First-principles data

Formula; Symmetry; System; Theory; Result; lab value
Co; Fm-3m; -; r²SCAN; magnetic moment 1.82 Bohr magnetons per atom; saturation moment per atom 1.7 μB (close-packed cubic)
chalcopyrite ZnGeAs2; I-42d; -; evGW@r²SCAN; calculated band gap 1.14 eV; band gap 1.15 eV
W2TiTa; P4/mmm; superlattice with 1/1 periodicity; r²SCAN+SOC; electronic density of states near the Fermi level (within about 0.4 eV) 1.127 states/eV per atom; -
HfGeO4; I41/amd; -; MACE-MPA-0 (machine-learned potential); V/N 11.9 Å³ per atom; HfGeO4 (I41/a): volume 10.34 Å³/atom (diffraction)
CeSrN2; R-3m; -; HSE; "a 3.608 Å; c 17.91 Å; mass per unit volume 6.309 g/cm3; average nearest-neighbor distance 2.494 Å; average distance from Ce to its 6 nearest neighbors 2.415 Å"; a = 3.622, c = 17.958 Å (diffraction)
Ni3Ti2; Cmcm; -; MACE-MPA-0 (machine-learned potential); incompressibility 128 GPa; -
AgAuAl2S4; P3m1; 2 + 2 superlattice; PET-OMat-S (machine-learned potential); V/N 18.6 Å³ per atom; -
Mo2VTiSe4Te4; P3m1; superlattice with 1/1 periodicity; r²SCAN+rVV10; calculated band gap 0.00 eV; -
RhPtCa2Si2; P-4m2; superlattice with 1/1 periodicity; LAK; V/N 20.0 Å³ per atom; -
V3Ti; P4/nmm; -; LDA; electronic density of states near the Fermi level (within about 0.4 eV) 1.705 states/eV per atom; -
AlZn2Rh4Ti; P4/mmm; -; WC; electronic density of states near the Fermi level (within about 0.4 eV) 0.251 states/eV per atom; -
ZnHf2N; R-3m; -; PET-OMAD-S (machine-learned potential); V/N 15.0 Å³ per atom; -
Ni4In3Sn3; P2/m; 1 + 1 superlattice; r²SCAN; electronic density of states near the Fermi level (within about 0.4 eV) 0.389 states/eV per atom; -
HfCo2SiGe; P4/mmm; superlattice with 2/2 periodicity; r²SCAN; ΔEf -0.53 eV/atom; -
SnPt4Sr2GeSi2; P21/m; superlattice with 2/2 periodicity; r²SCAN; V/N 19.8 Å³ per atom; -
SnAlTa3Zr; Amm2; superlattice with 2/2 periodicity; GGA-PBEsol; V/N 18.8 Å³ per atom; -
InHfN2; P4/mmm; superlattice with 1/1 periodicity; PET-OMat-S (machine-learned potential); ΔEf -0.60 eV/atom; -
CoRhW2; P4/mmm; -; WC; electronic density of states near the Fermi level (within about 0.4 eV) 0.719 states/eV per atom; -
ordered Mg0.5Zn0.5S; P3m1; superlattice with 3/3 periodicity; r²SCAN+rVV10; hole effective mass (harmonic mean over directions) 0.636 m_e; -
cubic TiCaO3; Pm-3m; -; vdW-DF-cx; "strong optical absorption onset E_onset at 10 μm⁻¹ 2.668 eV; R at 589 nm 22.98 %; real part of the complex refractive index at 589 nm 2.842; absorption index k at 589 nm 0.001; real part of the complex refractive index at 193 nm 2.150; absorption index k at 193 nm 1.162"; TiCaO3 (perovskite, Pnma): refractive index 2.3
ordered Cr2Al0.5Ga0.5; P4/nmm; superlattice with 2/2 periodicity; r²SCAN; "electronic density of states near the Fermi level (within about 0.4 eV) 0.714 states/eV per atom; arithmetic mean of the Voigt and Reuss shear moduli 114.0 GPa; Poisson's ratio νH in the Hill approximation 0.265; longitudinal sound speed in the polycrystalline material 7.211 km s⁻¹; polycrystalline shear wave velocity 4.076 km s⁻¹; elastic Debye temperature θD 584.8 K"; -
Sn3Ni2; P-3m1; -; HSE; electronic density of states near the Fermi level (within about 0.4 eV) 0.411 states/eV per atom; -
Ti2CO; P4/mmm; -; r²SCAN; ΔEf -1.91 eV/atom; -
CdScCsS3; Cmcm; -; GGA-PBEsol; median photon energy hν for optical transitions 5.165 eV; -